Task: estimate the DFT (PBEsol) result for tetragonal IrAl2 in I4/mmm.
Answer: DOS within ~0.2 eV of E_F 0.338 states/eV per atom and mean carrier speed at the Fermi energy 5.348 10⁵ m/s

Q: What does DFT (r2SCAN) give for tetragonal LiFeVF6 in P42nm?
A: The net spin moment is 0.00 μB per atom.

Q: What does DFT (PBE) give for rhombohedral Pb2SeTe in R-3m?
A: The polycrystalline shear modulus in the Voigt-Reuss-Hill approximation is 25.57 GPa, the Hill-averaged Young's modulus is 63.93 GPa, the elastic stiffness c11 is 75.07 GPa, the elastic stiffness c12 is 21.09 GPa, the elastic stiffness c13 is 32.07 GPa and the elastic stiffness c33 is 62.95 GPa.

Task: estimate the DFT (PBE) result for trigonal GaAl2P3 in P3m1 (on the lattice of GaAl2As3) (remark: doubtful).
Answer: ε_∞ (isotropic average) 9.774

Q: What does SevenNet-l3i5 (machine-learned potential) give for FePtNi in P3m1 (+2% biaxial strain in the (0001) plane)?
A: The strain energy is 8.233 meV atom⁻¹ and the average in-plane normal stress (+ tensile, − compressive) is 4.215 GPa.

Q: What does SevenNet-l3i5 (machine-learned potential) give for tetragonal NaBiS2 in P4/mmm (at 1 GPa)?
A: The average volume per atom is 22.9 A^3/atom.

Task: estimate the DFT (LDA) result for monoclinic Ag3PO4 in C2/c (-1% biaxial strain in the (010) plane).
Answer: average electron effective mass 0.60 m₀

Q: What does DFT (PBEsol) give for rhombohedral LuInGa2O6 in R3 (-0.8% biaxial strain in the (0001) plane)?
A: The unit-cell parameter a is 5.205 angstrom, the lattice constant c is 14.31 angstrom, the ρ_calc is 7.793 g/cm3, the average nearest-neighbor distance is 1.983 angstrom, the shortest Lu–neighbor distance in the first coordination shell is 2.122 angstrom and the maximum first-shell Lu–neighbour separation r_max is 2.267 angstrom.

Task: estimate the PET-MAD-S 1.6 (machine-learned potential) result for orthorhombic SnC in Imm2 (remark: doubtful: it includes the strain energy of another functional's geometry).
Answer: E_f 1.03 eV/atom

Q: What does DFT (PBEsol) give for Ge in Ia-3 (at 3 GPa)?
A: The softest optical mode frequency at q = 0 (negative if unstable) is 67.43 cm^-1.

Task: estimate the DFT (PBEsol) result for Ca2OsH6 in Fm-3m.
Answer: calculated minimum direct band gap 2.664 eV

Q: What does DFT (PBE) give for monoclinic HfSiGe2 in Pm?
A: The ρ_calc is 6.799 g/cm3, the average nearest-neighbor distance is 2.535 angstrom, the unit-cell parameter a is 3.024 angstrom, the cell length b is 4.034 angstrom, the lattice constant c is 7.136 angstrom and the cell angle beta (conventional cell) is 99.21 degrees.

Task: estimate the DFT (PBEsol) result for orthorhombic MgTiSc2 in Pmm2 (at 8 GPa).
Answer: unit-cell parameter a 2.921 angstrom, cell length b 4.767 angstrom, lattice constant c 5.464 angstrom, ρ_calc 3.537 g/cm3, average nearest-neighbor distance 2.921 angstrom and mean distance between the titanium site and the 12 closest atoms 2.988 angstrom

In experiments on InSb (F-43m), the shear modulus is 24.2 GPa (zincblende, isotropic polycrystal average), the Young's modulus is 61.9 GPa (zincblende, isotropic polycrystal average), the C11 is 67.2 GPa (single crystal, 298 K, adiabatic), the C12 is 36.45 GPa (zincblende), the C44 is 31.11 GPa (zinc-blende) and the Poisson's ratio is 0.298 (isotropic average of measured elastic constants).
Task: estimate the PET-MAD-S 1.6 (machine-learned potential) result for zinc-blende InSb.
Answer: polycrystalline shear modulus in the Voigt-Reuss-Hill approximation 21.38 GPa, Hill-averaged Young's modulus 55.28 GPa, elastic stiffness c11 62.62 GPa, elastic stiffness c12 35.40 GPa, elastic stiffness c44 28.94 GPa and ν_H 0.293

Task: estimate the HSE06@PBE result for vacancy-ordered double perovskite K2SnCl6 in Fm-3m.
Answer: calculated minimum direct band gap 3.780 eV

Task: estimate the DFT (r2SCAN) result for cubic Cs3YBr6 in Fm-3m (remark: doubtful).
Answer: directionally averaged hole effective mass (harmonic mean) 2.673 m₀

Task: estimate the PET-MAD-S 1.6 (machine-learned potential) result for Hg4SSe2Te in P3m1.
Answer: average volume per atom 30.2 A^3/atom

Q: What does DFT (PBEsol) give for tetragonal ScMn2AlC in P4/mmm (spins alternating (100) planes)?
A: The DOS within ~0.4 eV of E_F is 0.996 states/eV per atom, the maximum spin magnetic moment on a single atom is 1.192 μB and the energy relative to the FM-initialized state is 79.16 meV per Mn atom.

In the lab, InN (P63mc) shows a formation enthalpy of -4.8 kcal/mol (298 K).
Task: estimate the PBE+D3(BJ) result for wurtzite InN in P63mc.
Answer: E_f 0.00 eV/atom

Task: estimate the DFT (PBEsol) result for Al5InN6 in P2/m.
Answer: calculated minimum direct band gap 3.548 eV

Task: estimate the DFT (PBE) result for δ-WN in P-6m2 (+1.6% uniaxial strain along [1-100]).
Answer: DOS within ~0.2 eV of E_F 0.523 states/eV per atom, mean carrier speed at the Fermi energy 6.902 10⁵ m/s, strain energy 4.049 meV atom⁻¹ and uniaxial stress (tension positive) 7.992 GPa

Q: What does DFT (PBE) give for HfZr3S8 in P-43m?
A: The average volume per atom is 20.7 A^3/atom.

In the lab, BaNiF4 (Cmc21) shows a = 4.159, b = 14.492, c = 5.808 Å (296 K, diffraction, on the paper's own axes).
Task: estimate the DFT (PBEsol) result for BaNiF4 in Cmc21.
Answer: unit-cell parameter a 4.136 angstrom, cell length b 14.37 angstrom, lattice constant c 5.760 angstrom, ρ_calc 5.279 g/cm3, average nearest-neighbor distance 2.081 angstrom and shortest Ba–neighbor distance in the first coordination shell 2.601 angstrom

Task: estimate the DFT (LDA) result for trigonal InGaS2 in P-3m1.
Answer: average electron effective mass 0.15 m₀